Compound & Space group & Case & experiment & Method & Mean atomic volume [Å^3/atom] \\
\hline
AgNi(SO₄)₂ & P-1 & - & - & r2SCAN meta-GGA & 12.1 \\
scandium rhodium silicide ScRhSi & Pnma & - & - & r2SCAN meta-GGA & 15.9 \\
calcium palladium silicide CaPd₂Si₂ & I4/mmm & - & - & r2SCAN meta-GGA & 17.4 \\
CuTeSe & Pnma & - & - & r²SCAN+rVV10 & 22.0 \\
Cu₂MgSiSe₃.₅₈₃S₀.₄₁₇ & Pmn2₁ & random solid solution & - & r2SCAN meta-GGA & 21.6 \\
MoO(PO₄) & Cc & - & volume = 12.23 Å³/atom (300 K, diffraction) & r²SCAN+U & 12.4 \\
PbₓMg₁₋ₓS (x = 0.636) & Fm-3m & random solid solution & - & r²SCAN+rVV10 & 23.3 \\
Cu₃Sb₀.₃₇₅As₀.₆₂₅S₄ & I-42m & random solid solution & - & r2SCAN meta-GGA & 18.6 \\
In₂Te₅(I) & Cc & - & In2Te5 (C2/c): volume = 35.19 Å³/atom (diffraction) & r²SCAN+rVV10 & 35.1 \\
V₃Ge₀.₅Al₀.₅ & Pm-3n & random solid solution & - & r2SCAN meta-GGA & 13.7 \\
C₅H₄AgN₂O₆Re & P2₁/c & - & volume = 12.73 Å³/atom (223 K, diffraction) & r²SCAN+rVV10 & 12.2 \\
AuAl0.476In1.524 & Fm-3m & random alloy & - & r2SCAN meta-GGA & 22.2 \\